Computed values

PET-OMAD-S (machine-learned potential) predicts that Mo₄W₅ (I4/mmm, #139) (uniaxial strain ∥ [110]: +4.5%) has an average volume per atom of 15.8 A^3/atom.
HSE06 hybrid DFT predicts that CaGaLaSn (Amm2, #38) has a calculated E_gap of 0.00 eV.
DFT (PBEsol) predicts that BaF₆Mo (R3̄, #148) (under +1.12% shear between [112̄0] and [0001]) (remark: doubtful: the average over energy may be far from the value at the Fermi level itself, and can even change the other way) has a N(E) within ~0.2 eV of E_F of 0.982 states/eV per atom.
PET-MAD-S 1.6+D3(BJ) (machine-learned potential) gives Al₂Se₅ (C2/m, #12) a bulk modulus B_0 of 22 GPa.
r2SCAN+D3(BJ) predicts that ZrTiSe4 (P2/m) (-1% biaxial strain in the (001) plane) has an average volume per atom of 23.3 A^3/atom. Measurements on unstrained ZrTiSe4 (P2/m) find a volume of 23.13 Å³/atom (diffraction).
optB86b-vdW predicts that Al₆Rh₅Ru (Cmmm, #65) has a calculated E_gap of 0.00 eV.
WC predicts that AuPTe (Cm, #8) (uniaxial strain ∥ [010]: -2.4%) (remark: doubtful: the k-mesh, or the interpolation on it, may be too coarse) has a N(E) within ~0.2 eV of E_F of 0.317 states/eV per atom.
PET-OMAD-S (machine-learned potential) gives Sc4AsS4 (C2/m) a Voigt–Reuss–Hill shear modulus of 45.36 GPa, an E_VRH of 111.4 GPa, a Poisson's ratio (Voigt–Reuss–Hill average) of 0.228, a polycrystalline longitudinal elastic wave velocity v_l of 5.997 km/s, a polycrystalline transverse sound velocity of 3.560 km/s and a Debye temperature from elastic constants of 434.2 K.
DFT (PBEsol) predicts that Zr2Cu2GeSiSb2 (P-4m2) has a C33 of 131.8 GPa, a C44 of 58.38 GPa, a Poisson's ratio (Voigt–Reuss–Hill average) of 0.292, a polycrystalline longitudinal elastic wave velocity v_l of 4.998 km/s, a polycrystalline transverse sound velocity of 2.709 km/s and a Debye temperature from elastic constants of 344.0 K.
DFT (PBEsol) predicts that RhRu5 (Cmmm) has a N(E) within ~0.2 eV of E_F of 1.022 states/eV per atom, a Voigt–Reuss–Hill shear modulus of 212.2 GPa, an E_VRH of 525.6 GPa, a Poisson's ratio (Voigt–Reuss–Hill average) of 0.238, a polycrystalline longitudinal elastic wave velocity v_l of 7.009 km/s and a polycrystalline transverse sound velocity of 4.108 km/s.
r2SCAN meta-GGA gives Cu₃GeP₆Si₂ (C2, #5) an average Cu-site bond length (4 nearest neighbors) of 2.264 Å.
SevenNet-0+D3(BJ) (machine-learned potential) predicts that C₂₆H₂₆S₂ (P1̄, #2) (remark: doubtful: it relaxed to a cell whose proportions differ from the given one's by over 8%; without LO-TO splitting) has a highest-frequency Γ mode without LO–TO splitting of 3155 cm⁻¹.